Simulation summary

MgZnPbSnS4 (P2/m) by r2SCAN (remark: doubtful: the gap is so narrow that the bands may be crossed or inverted) → theoretical band-gap energy 0.07 eV
PdSe2 (P21/c), at 3 GPa by PBEsol → theoretical band-gap energy 0.00 eV; vs experimental value: PdSe2 (layered pentagonal, Pbca) at ambient pressure: band gap = 0.5 eV (optical transmission and reflection)
NaHf2N3 (P-3m1), +0.5% biaxial strain in the (0001) plane by TASK → theoretical band-gap energy 2.92 eV
Ni2PtAg3Bi6 (R-3), +0.5% biaxial strain in the (0001) plane by r²SCAN+SOC → theoretical band-gap energy 0.00 eV
CdIn2SiO6 (R3) by PBEsol → theoretical band-gap energy 1.36 eV
CaTiPt2Ga (I-4m2) by HSE06 → theoretical band-gap energy 0.00 eV
wurtzite GaN (P63mc), +4.5% shear strain between [11-20] and [1-100] by TASK → theoretical band-gap energy 2.85 eV; vs experimental value: unstrained GaN (hexagonal, P63mc): band gap = 3.4 eV
PtTe5 (Cmmm), at 1.5 GPa by LDA (VWN) → theoretical band-gap energy 0.00 eV
Ta2NbSi2 (P4/mbm) by PBEsol+SOC → theoretical band-gap energy 0.00 eV
ZrCo2Sn (I4/mmm) by HISS → theoretical band-gap energy 0.00 eV
Al3Co2 (P-3m1) by HSE06 → theoretical band-gap energy 0.00 eV
beta-BeO, +1% uniaxial strain along [110] by HSE06 → theoretical band-gap energy 9.11 eV; vs experimental value: unstrained BeO (adamantine): band gap = 10.5 eV (300 K)
BeHg2TeSe2 (Cmc21) by HISS → theoretical band-gap energy 1.53 eV
Ba3Lu4O9 (R3) by HSEsol → theoretical band-gap energy 4.89 eV; vs experimental value: band gap = 5.64 eV (powder, diffuse reflectance)
Be2CuAlS4 (I-42m) by r2SCAN → theoretical band-gap energy 2.65 eV
Ga2Al2B2Sb5P (C2) by evGW@r²SCAN → theoretical band-gap energy 0.51 eV
AuC2N3 (Cmcm), +1.2% biaxial strain in the (001) plane by GW (G₀W₀@PBE) → theoretical band-gap energy 4.05 eV
Hf3NbSn2 (Amm2) by r2SCAN → theoretical band-gap energy 0.00 eV
Mg3Hg2Se5 (I-4m2) by HSE06 → theoretical band-gap energy 1.42 eV
Ta2N (P63/mmc), on the lattice of Mo2N by PBEsol → theoretical band-gap energy 0.00 eV; vs experimental value: unstrained Ta2N (phase not stated): band gap = 0 eV (metallic, no gap)
FrCdCl3 (Pm-3m) by DD-RSH-CAM → theoretical band-gap energy 4.79 eV
Ca4AsS2Cl (I4/mmm) by r²SCAN+D3(BJ) → theoretical band-gap energy 1.67 eV
Ga5P4As (I-4) by mBJ → theoretical band-gap energy 2.30 eV; vs experimental value: Ga5P4As (alloy, F-43m): band gap = 2.2 eV (300 K)
In3AlP3As (R3m) by HSE06 → theoretical band-gap energy 1.33 eV
MnP-type VS, +0.75% shear strain between [001] and [100] by LDA → theoretical band-gap energy 0.00 eV
Mg4SeTe3 (R3m), -2.4% biaxial strain in the (0001) plane by optB88-vdW → theoretical band-gap energy 1.89 eV
NaInSe2 (C2) by MS2 → theoretical band-gap energy 1.44 eV
Nb5Pd (Cmmm), -2% biaxial strain in the (010) plane by PBEsol → theoretical band-gap energy 0.00 eV
MgYIr4 (F-43m) by HSE06 → theoretical band-gap energy 0.00 eV
Cd5S2Se3 (R3m), -1% biaxial strain in the (0001) plane by r²SCANh → theoretical band-gap energy 1.58 eV
YRh2NiB (P4/mmm), +2% uniaxial strain along [100] by HSE06 → theoretical band-gap energy 0.00 eV
RuRhAl2 (P4/mmm) by HSE06 → theoretical band-gap energy 0.00 eV